Simulation summary

We ran LDA on LuFeO3 (R-3c) and found that its density of states N(E) averaged over approximately E_F ± 0.4 eV is 0.683 states/eV per atom, its spin polarisation in the vicinity of the Fermi level is -58.14 % and its maximum local spin moment is 2.672 Bohr magnetons. In experiments on LuFeO3 (P63cm), the ordered moment is 2.84 μB (for Fe, 6 K, neutron diffraction). We ran HISS on Zr₂TiNbGe₂ (P4̄m2, No. 115) and found that its density of states N(E) averaged over approximately E_F ± 0.4 eV is 0.396 states/eV per atom and its ω_max(Γ) of the simulation cell is 348.9 cm⁻¹. We ran mBEEF on Ta₂NiAl₃ (P6₃/mmc, No. 194) and found that its density of states N(E) averaged over approximately E_F ± 0.4 eV is 0.408 states/eV per atom. When Co₂PdPt₅ (I4/mmm, No. 139) is calculated with r2SCAN+rVV10, the density of states N(E) averaged over approximately E_F ± 0.4 eV is 0.807 states/eV per atom, the spin polarisation in the vicinity of the Fermi level is -22.59 % and the maximum local spin moment is 2.267 Bohr magnetons. We ran r2SCAN+SOC on GaAl₅N₃As₃ (P3m1, No. 156) and found that its density of states N(E) averaged over approximately E_F ± 0.4 eV is 0.070 states/eV per atom. When AlB2-type NbB₂ (P6/mmm, No. 191) is calculated with PBEsol, the density of states N(E) averaged over approximately E_F ± 0.4 eV is 0.339 states/eV per atom. When Ti₃CuRh₂ (P4/mmm, No. 123) is calculated with HSE06, the density of states N(E) averaged over approximately E_F ± 0.4 eV is 0.679 states/eV per atom. We ran LDA on Ti6HfNb2In3 (Cmmm) and found that its density of states N(E) averaged over approximately E_F ± 0.4 eV is 1.221 states/eV per atom.